{"formula": "Y2Cu15 (01-12)", "sg": "R-3m", "xc": "r²SCAN", "E_vac − E_F [eV]": 3.70}
{"formula": "V2W4O17", "sg": "P1", "xc": "r²SCAN", "atomic volume [A^3/atom]": 14.3}
{"formula": "Y5Pd2Au", "sg": "P4/ncc", "xc": "r²SCAN", "atomic volume [A^3/atom]": 25.1}
{"formula": "ilmenite magnesium metastannate", "xc": "a hybrid's calculation of manganese's light (HSE06 ΔSCF on r2SCAN+U's structure, scaled to measurement)", "Mn²⁺ photoluminescence (PL) energy [eV]": 1.94}
{"formula": "Zr6ON2 (001)", "sg": "Pnnm", "xc": "r²SCAN", "surface formation energy [J m⁻²]": 1.94}
{"formula": "B2TeO6", "sg": "P-1", "xc": "r2SCAN+rVV10", "total magnetic moment per atom [μ_B/atom]": 0.00}
{"formula": "Li2Mg3BeIn2Te8", "sg": "P-4", "xc": "r2SCAN+rVV10", "shear modulus [GPa]": 14, "Young's modulus of elasticity [GPa]": 38}
{"formula": "SrNb4C4", "sg": "I4/m", "xc": "r²SCAN", "total magnetic moment per atom [μ_B/atom]": 0.00}
{"formula": "Rb5AgP2", "sg": "R-3m", "xc": "r²SCAN", "incompressibility [GPa]": 19}
{"formula": "Nb3Sb2", "sg": "I4/mmm", "xc": "r²SCAN", "calculated band gap [eV]": 0.00}
{"formula": "AsSe2", "sg": "C2", "case": "H_{i}", "xc": "the study of a defect (r2SCAN+rVV10, against HSE06's band edges)", "formation energy of the defect with the Fermi level at mid-gap, under growth conditions that favour it [eV]": 1.31}
{"formula": "AgZn2InS4", "sg": "I-4", "xc": "the study of doping limits (r2SCAN, against HSE06's band edges)", "p-type doping limit relative to the valence band maximum [eV]": 0.64, "n-type doping limit below the CBM [eV]": 0.21, "min(n-type doping limit below CBM, p-type doping limit above VBM) [eV]": 0.21}